Calculated properties

With BEEF-vdW, we obtain for Y2Pt2Au [Immm] (remark: doubtful: the average over energy may be far from the value at the Fermi level itself, and can even change the other way) a density of states N(E) averaged over approximately EF ± 0.2 eV of 0.453 states/eV per atom. Calculations on TiZr2Ru [I4/mmm] with DFT (PBEsol) yield a bulk modulus B of 136 GPa. Calculations on PbSiC [Imm2] with vdW-DF-cx yield a volume of 19.0 Å³ per atom. With HSE06 hybrid DFT, we obtain for thortveitite-type indium disilicate (-2% [001] uniaxial strain) (remark: without LO-TO splitting) a maximum zone-center phonon frequency (no LO-TO splitting) of 1165 cm-1. Experimentally, unstrained In2Si2O7 (C2/m) has a highest zone-centre phonon of 1175 cm⁻¹ (infrared spectroscopy). Calculations on CsTlGeCl5Br [Imm2] with SevenNet-0 (machine-learned potential) (remark: without LO-TO splitting) yield a maximum zone-center phonon frequency (no LO-TO splitting) of 301 cm-1. Calculations on Ti6CoSe2 [P-62m] with MACE-MPA-0 (machine-learned potential) yield an isotropic shear modulus μ (Hill approximation) of 55.57 GPa, an isotropic Young's modulus in the Voigt–Reuss–Hill (VRH) scheme of 146.3 GPa, an elastic modulus C11 of 192.0 GPa, an elastic modulus C12 of 104.1 GPa, an elastic modulus C13 of 99.29 GPa and an elastic modulus C33 of 204.9 GPa. Calculations on CaO2 [Pna21] (-1% biaxial strain in the (001) plane) with DFT (PBEsol) yield a calculated Eg of 3.60 eV. Calculations on AgCuGa2O4 [P-6m2] with WC yield a formation energy from the elements of -1.35 eV atom⁻¹. Calculations on Cs6B2SO5 [Pm] with DFT (PBEsol) yield a maximum zone-centre vibrational frequency of the computational cell of 1303 cm-1 and an E_mix (ref. Cs3BO3 and Cs3BS3, both P63/m) of 3.260 meV per atom. With MACE-MPA-0 (machine-learned potential), we obtain for Sr5Mg [R32] a volume of 48.8 Å³ per atom. Calculations on IrNiCu [P3m1] (fixed CoNiCu cell) with WC yield a density of states N(E) averaged over approximately EF ± 0.2 eV of 1.122 states/eV per atom, a Fermi-surface average of vF of 2.954 10⁵ m/s, a near-EF spin polarization of -11.13 % and a largest atomic spin magnetic moment of 0.355 Bohr magnetons. Calculations on orthorhombic tridymite (silica) [C222_1] (-0.8% [100] uniaxial strain) with SCAN+rVV10 yield a volume of 14.2 Å³ per atom. In the lab, unstrained SiO2 (C2221) shows a volume of 15.08 Å³/atom (diffraction). Calculations on B5N4P [I-4] with PBEsol+D3(BJ) (remark: doubtful: it includes the strain energy of another functional's geometry) yield a formation energy from the elements of -0.87 eV atom⁻¹. With r2SCAN+D3(BJ), we obtain for HfZr3Se6Te2 [P3m1] (under biaxial strain of +1.5% in the (0001) plane) (remark: doubtful: the gap is so narrow that the bands may be crossed or inverted) a calculated Eg of 0.02 eV. With TM, we obtain for V5TaIr2 [P-4m2] (remark: doubtful: the cell isn't fully relaxed) a density of states N(E) averaged over approximately EF ± 0.2 eV of 0.614 states/eV per atom. Calculations on Sn2GeSi [P3m1] with GFN1-xTB (tight binding) yield a bulk modulus B of 56 GPa.